DFT results

Crystal & Symmetry & Case & Functional & Remark & Cell volume per atom [Å³/atom] & expt. \\
\hline
SnS2 & I-42d & - & SevenNet-0 (machine-learned potential) & doubtful: it relaxed to a cell whose proportions differ from the given one's by over 8% & 30.7 & - \\
HfSn$_3$O$_8$ & C2/m & (001) plane strained biaxially by +1.6% & DFT (PBEsol) & - & 12.4 & - \\
Ga$_2$AlP$_3$ & C222 & (010) plane strained biaxially by -3% & PET-OMAD-S (machine-learned potential) & - & 19.6 & - \\
ReRu & Pm$\bar{3}$m & - & MACE-MPA-0 (machine-learned potential) & - & 14.8 & - \\
Co$_3$Al$_5$ & Pm & - & DFT (PBEsol) & - & 12.6 & - \\
CuCd$_4$As$_3$ & P$\bar{6}$m2 & - & MACE-MPA-0 (machine-learned potential) & - & 23.8 & - \\
MnTiO$_3$-II & - & - & SevenNet-l3i5 (machine-learned potential) & - & 11.1 & MnTiO3 (R-3): volume = 10.89 Å³/atom (diffraction) \\
CdPbTe$_2$ & P4/mmm & at a pressure of 4 GPa & DFT (PBE) & - & 29.7 & - \\
cubic CdSe & F$\bar{4}$3m & at a pressure of 4 GPa & DFT (PBEsol) & - & 26.4 & CdSe (P63mc) at ambient pressure: volume = 28.05 Å³/atom (diffraction) \\
W$_2$Mo$_3$ & R$\bar{3}$m & at a pressure of 2.5 GPa & PET-OMAD-S (machine-learned potential) & - & 15.8 & - \\
tetragonal BaO2 & I4/mmm & - & DFT (PBEsol) & - & 16.3 & volume = 16.52 Å³/atom (diffraction) \\
LaAsTe & Pnma & +1.2% biaxial strain in the (001) plane & r2SCAN meta-GGA & - & 29.3 & unstrained LaAsTe (Pnma): volume = 28.05 Å³/atom (153 K, diffraction) \\